Computed values

Au6Rb2SiGe in R3m by PBEsol → calculated bandgap 0.0 eV
ordered Sn0.5Si0.5O2 in P222_1 by MS1 → calculated bandgap 3.2 eV
SnGa3Ca4Ba4 in P1 by PET-OMAD-S (machine-learned potential) → ΔE_f -0.3 eV atom⁻¹
ordered In1.5Al0.5P in Ibam by HSE06 → calculated bandgap 0.0 eV
La2BiO2 in I4/mmm, +3.38% shear strain between [001] and [100] by HSE12s (remark: without LO-TO splitting) → highest Γ-point phonon frequency 448 cm⁻¹
thoreaulite (Ta2SnO6) by MACE-MPA-0 (machine-learned potential) → maximum phonon frequency at Γ (simulation cell) 869.6 cm⁻¹
Co2YP2 in I4/mmm by HSE06 → magnetic moment 0.4 μB per atom
Bi2HgInAs2 in Pm by PET-OMat-S (machine-learned potential) → ΔE_f 0.1 eV atom⁻¹
NbNO in I4_1md by HSE06 → calculated bandgap 2.1 eV; vs lab value: NbNO (P21/c): band gap 2.1 eV (film)
BiLi2Rb2Cs2Sb in Pm by r²SCAN+D3(BJ)-ATM (remark: doubtful) → directionally averaged hole effective mass (harmonic mean) 1.822 m₀
AlGa2As3 in P3m1, (0001) biaxial strain, ε_∥ = +3.6%, ε_⊥ = 0 by r2SCAN → strain energy 31.58 meV atom⁻¹, mean in-plane stress σ_∥ (positive = tensile) 5.669 GPa
BaPtAs2 in P2/m by HISS+SOC → calculated bandgap 0.0 eV
In2Pd3AgAu2 in C222 by r2SCAN → average DOS within approximately ±0.2 eV of the Fermi level 0.332 states/eV per atom, Voigt–Reuss–Hill shear modulus 29.76 GPa, aggregate Young's modulus Y (VRH) 83.32 GPa, ν_VRH 0.400, longitudinal sound velocity v_l (polycrystalline) 3.731 km/s, transverse sound velocity v_t of the polycrystalline aggregate 1.526 km/s
Ni2CoPtSi2 in P4mm, fixed PtPdNi2Si2 cell by HSE06 → lowest optical phonon frequency at Γ (imaginary shown as negative) 97.23 cm⁻¹
ZrNa2K2S3Se in Cm by PET-OMat-S (machine-learned potential) → volume 36 Å³ per atom
FeNi2Te4 in C2/m, at 10 GPa by r2SCAN → lattice parameter a 12.03 Å, b lattice parameter 3.808 Å, unit cell dimension c 6.470 Å, mass per unit volume 8.914 g/cm^3, avg. NN distance r_NN 2.503 Å, min. Te–1NN distance 2.494 Å